How well do first-principles methods describe Zr2Ni12P7 (P-6)?

### Volume
| source | value | notes |
|---|---|---|
| r²SCAN | 11.75 Å³/atom | calculated |
| GGA-PBE | 11.95 Å³/atom | calculated |
| expt. | 11.93 Å³/atom | diffraction |

### Lattice constant c
| source | value | notes |
|---|---|---|
| GGA-PBE | 3.588 Å | calculated |
| expt. | 3.575 Å | diffraction |

### Lattice constant a
| source | value | notes |
|---|---|---|
| GGA-PBE | 8.988 Å | calculated |
| expt. | 8.994 Å | diffraction |